Within MACE-MPA-0 (machine-learned potential), Mg2Pd3In in R-3m is found to have a bulk modulus of 86 GPa.
Within r²SCAN, intermetallic FePd in I41/amd (-0.5% biaxial strain in the (001) plane) is found to have a calculated band gap of 0.00 eV.
Within MACE-MPA-0 (machine-learned potential), intermetallic Ti2ZnAl in I4/mmm is found to have an elastic constant C44 of 114.5 GPa, a Poisson's ratio (Hill average) of 0.271, a longitudinal speed of sound in a polycrystal of 6.514 km/s, a transverse speed of sound in a polycrystal of 3.649 km/s and an elastic Debye temperature of 481.4 K.
RbLi2PBr6 in R-3 was studied in optB88-vdW, where its elastic Debye temperature equals 174.1 K.
beryllium zinc telluride (BeZnTe2) in P-4m2 (+1.5% uniaxial strain along [001]) was studied in PET-OMAD-S (machine-learned potential), where its volume equals 25.1 Å³ per atom.
intermetallic Ni2CuPb in I4/mmm was studied in r²SCAN, where its volume equals 13.7 Å³ per atom.
Within HSE06, magnesium cadmium oxide (MgCdO2) in I-42d is found to have a calculated band gap of 2.65 eV.
cotunnite-type CaF2 was studied in PBEsol, where its volume equals 12.2 Å³ per atom. Experimentally, CaF2 (Fm-3m) has a volume of 13.59 Å³/atom (diffraction).
Within PBEsol, La4Lu2O9 in P-3m1 is found to have a hole mass (harmonic mean over directions) of 1.935 m_e, a shear modulus (Hill average) of 33.10 GPa, a Young's modulus (Hill average) of 91.71 GPa, an elastic constant C11 of 213.7 GPa and an elastic constant C12 of 150.3 GPa.
intermetallic ScMnPb in P63/mmc was studied in PBEsol+SOC, where its density of states within about 0.2 eV of the Fermi level equals 1.027 states/eV per atom, its largest spin moment on one atom equals 3.318 μB and its largest orbital moment on one atom, in size equals 0.046 μB.
B7AlN4P4 in P3m1 was studied in PET-OMat-S (machine-learned potential), where its lowest optical phonon at the zone centre (negative if imaginary) equals 66.15 cm⁻¹.
HfIr2Zn in P4/mmm was studied in r²SCAN, where its density of states within about 0.2 eV of the Fermi level equals 0.189 states/eV per atom, its mean Fermi velocity equals 5.997 10⁵ m/s, its Drude plasma energy (mean over directions) equals 3.699 eV, its Drude plasma energy (in the basal plane) equals 3.459 eV, its Drude plasma energy (along c) equals 4.137 eV and its resistivity times mean free path, ρλ (mean over directions) equals 24.96 10⁻¹⁶ Ω m².
pyrite-type SiN2 (-2% uniaxial strain along [111]) was studied in N12, where its lowest optical phonon at the zone centre (negative if imaginary) equals 416.2 cm⁻¹, its mean electronic relative permittivity equals 5.366, its long-wavelength refractive index (mean over directions) equals 2.316 and its birefringence (extraordinary less ordinary index) equals -0.029.
Within SevenNet-0 (machine-learned potential), intermetallic Ni2In in Fd-3m is found to have a formation energy of -0.09 eV per atom.
Within r²SCAN+rVV10, In2SnCl2Br2 in C2/m is found to have a volume of 31.6 Å³ per atom.
Within OFR2, WTiSi3C5 in P3m1 is found to have a formation energy of 0.00 eV per atom.